Simulation summary

r2SCAN predicts that Zn3MnSe4 (space group No. 121) (at 300 K) has a single-grain lattice thermal conductivity κl (a axis, 100 nm grain) of 5.8 W/mK, a single-grain lattice thermal conductivity κl (b axis, 100 nm grain) of 5.8 W/mK and a c-axis κph within one 100 nm crystallite of 5.5 W/mK. r2SCAN and r2SCAN+rVV10 gives Ba2BiInSe5 (space group No. 36) (remark: signs depend on the cell's orientation) a clamped-ion electro-optic coefficient r51 of 1.06 pm/V, a clamped-ion electro-optic coefficient r42 of -0.69 pm/V, a clamped-ion electro-optic coefficient r33 of -0.06 pm/V, a clamped-ion electro-optic coefficient r13 of 0.88 pm/V and a clamped-ion electro-optic coefficient r23 of -0.69 pm/V. r2SCAN + spin-orbit coupling gives positive charge carriers (holes) in Ca3(BO3)As (space group No. 194) a Seebeck coefficient α for a doping density of 1e+18/cm³ at 600 K of 800 uV/K, a Seebeck coefficient α for a doping density of 1e+19/cm³ at 600 K of 602 uV/K, a Seebeck coefficient α for a doping density of 1e+20/cm³ at 600 K of 406 uV/K and a Seebeck coefficient α for a doping density of 1e+21/cm³ at 600 K of 219 uV/K. r2SCAN and r2SCAN+rVV10 gives AsPS3 (space group Ima2) (remark: signs depend on the cell's orientation) a clamped-ion electro-optic coefficient r33 of 7.25 pm/V, a clamped-ion electro-optic coefficient r42 of -0.68 pm/V, a clamped-ion electro-optic coefficient r51 of -0.37 pm/V, a clamped-ion electro-optic coefficient r23 of -0.64 pm/V and a clamped-ion electro-optic coefficient r13 of -0.23 pm/V. HSE06 gives the inner-shell 4f7/2 electrons of W atoms in tungsten diphosphide (space group No. 36) a binding energy EB (EF = 0) of 31.22 eV. r2SCAN gives aluminum orthovanadate (space group No. 2) (at 300 K) a heat-carrier mean free path (median) of 70 nm, a median group velocity of heat-carrying phonons of 3.9 km s⁻¹ and a median relaxation time τ of the heat carriers of 16 ps. r2SCAN predicts that HgAsO3 (space group No. 162) has a root mean square atomic displacement (Hg, ∥ c, 298 K) of 0.076 Å, an rms thermal displacement of Hg atoms normal to the c axis at 298 K of 0.168 Å, a root mean square atomic displacement (As, ∥ c, 298 K) of 0.084 Å, an rms thermal displacement of As atoms normal to the c axis at 298 K of 0.062 Å, a root mean square atomic displacement (O, ∥ c, 298 K) of 0.092 Å and an rms thermal displacement of O atoms normal to the c axis at 298 K of 0.079 Å. r2SCAN predicts that AlTiN2 (space group P4/mmm) (at 300 K) has a frequency at 50% cumulative lattice thermal conductivity of 164 cm-1 and a frequency at 90% cumulative lattice thermal conductivity of 314 cm-1. r2SCAN predicts that monoclinic NiP2 (space group C2/c) has an optical dielectric constant of 21.8, a lattice contribution to the static dielectric constant of 2.21, an index of refraction (n) of 4.67, an optical birefringence of 1.001, a sub-gap reflectivity R of 0.419 and an electronic contribution to the polarizability of 9.20 Å³ per formula unit. r2SCAN + spin-orbit coupling predicts that positive charge carriers (holes) in strontium metavanadate (space group No. 62) (remark: The holes are so heavy that they may hop rather than move in bands, which the calculation assumes) has a Seebeck coefficient α for a doping density of 1e+18/cm³ at 300 K of 771 uV/K, a Seebeck coefficient α for a doping density of 1e+19/cm³ at 300 K of 572 uV/K, a Seebeck coefficient α for a doping density of 1e+20/cm³ at 300 K of 375 uV/K and a Seebeck coefficient α for a doping density of 1e+21/cm³ at 300 K of 188 uV/K. HSE06 + spin-orbit coupling predicts that SrCuSb (space group No. 194) has a conductivity-to-relaxation-time ratio (undoped, a direction, 300 K) of 0.048 ×10¹⁸ per Ω m s, a conductivity-to-relaxation-time ratio (undoped, a direction, 600 K) of 1.1 ×10¹⁸ per Ω m s, a conductivity-to-relaxation-time ratio (undoped, a direction, 900 K) of 3.7 ×10¹⁸ per Ω m s, an undoped electrical conductivity over relaxation time along the c axis at 300 K of 0.012 ×10¹⁸ per Ω m s, an undoped electrical conductivity over relaxation time along the c axis at 600 K of 0.27 ×10¹⁸ per Ω m s and an undoped electrical conductivity over relaxation time along the c axis at 900 K of 0.96 ×10¹⁸ per Ω m s. r2SCAN+rVV10 predicts that Sr2GeTe2S2 (space group No. 11) has an E_hull of 17 meV atom⁻¹, an atomization energy per atom of 4.16 eV atom⁻¹, a ρ of 4.69 g/cc and a formation energy with SOC of -1.422 eV atom⁻¹. r2SCAN predicts that magnesium difluoride (space group No. 141) (at 300 K) has a κph of 16 W/mK, an isotopically pure lattice thermal conductivity of 16 W/mK, a κph with boundary scattering for 100 nm grains of 12 W/mK, a phonon thermal diffusivity Dph of 5.6 mm²/s, an isochoric heat capacity per unit volume of 2.79 MJ/(m³ K) and an anharmonic phonon linewidth as a percentage of phonon frequency (weighted by heat capacity) of 1.6. When MgF2 (P42/mnm) is measured, the thermal conductivity is 14.65 W/(m K) (polycrystal, 329 K, hot-pressed). HSE06 + spin-orbit coupling predicts that positive charge carriers (holes) in Cu2SiS3 (space group No. 36) has a highest power factor normalised by the relaxation time at 300 K with a Seebeck coefficient of magnitude no less than 100 microvolts per K of 7.1 ×10¹⁰ W/(m K² s). r2SCAN+U predicts that rubidium cobalt trifluoride (space group No. 63) (remark: without LO-TO splitting) has a maximum zone-center phonon frequency (no LO-TO splitting) of 520 cm-1. When RbCoF3 (Pm-3m) is measured, the highest zone-centre phonon is 372.6 cm⁻¹ (infrared reflectivity fit). r2SCAN gives CaHfSi2O7 (space group C2) a peak electromechanical coupling k² of the shear thickness mode of 11.7 %, a largest effective e31 of a substrate-clamped film of 1.47 C m⁻² and an energy-harvesting figure of merit FOM_max of 16.0 GPa.